Crystal & Space group & System & observed & Theory & Mean atomic volume [Å³ per atom] \\
\hline
rhombohedral W2Mo3 & R-3m & at a pressure of 5 GPa & - & PET-OMAD-S (machine-learned potential) & 15.6 \\
AlB2 & P6/mmm & - & - & WC & 8.6 \\
wurtzite GaN & P63mc & -2.4% uniaxial strain along [1-100] & unstrained GaN (P63mc): volume 11.52 Å³/atom (diffraction) & PET-OMAD-S (machine-learned potential) & 11.2 \\
alpha-quartz germania & - & - & volume 13.54 Å³/atom (298 K, diffraction) & LAK & 13.9 \\
trigonal In2GaAlN4 & P3m1 & biaxially strained by +1.5% in the (11-20) plane & - & GFN1-xTB (tight binding) & 15.2 \\
monoclinic CoPt3GeSi3 & Pm & biaxially strained by -1% in the (010) plane & - & r²SCAN+rVV10 & 14.3 \\
TaWMo2Si8 & Cmm2 & - & - & PBE+rVV10L & 13.8 \\
trigonal cadmium germanium arsenide & P3m1 & at a pressure of 2 GPa & - & LDA & 24.0 \\
monoclinic HfSn3S8 & C2/m & - & - & r²SCAN+D3(BJ) & 22.9 \\
rhombohedral HgZn2O3 & R3 & - & - & SevenNet-0+D3(BJ) (machine-learned potential) & 13.9 \\
WMo & I41/amd & - & - & PBEsol & 15.5 \\
WMo3N2 & Cm & - & - & PET-OMAD-S (machine-learned potential) & 11.9 \\
rhombohedral V2MnCoAs2 & R3m & biaxially strained by -1.5% in the (11-20) plane & - & PBE & 13.8 \\
tetragonal Hf3TiCN3 & P4mm & - & - & PET-OMAD-S (machine-learned potential) & 11.2 \\
Ga3InN4 & Cm & - & - & GFN1-xTB (tight binding) & 13.9 \\
tetragonal BaCuTeF & P4/nmm & - & - & WC & 22.2 \\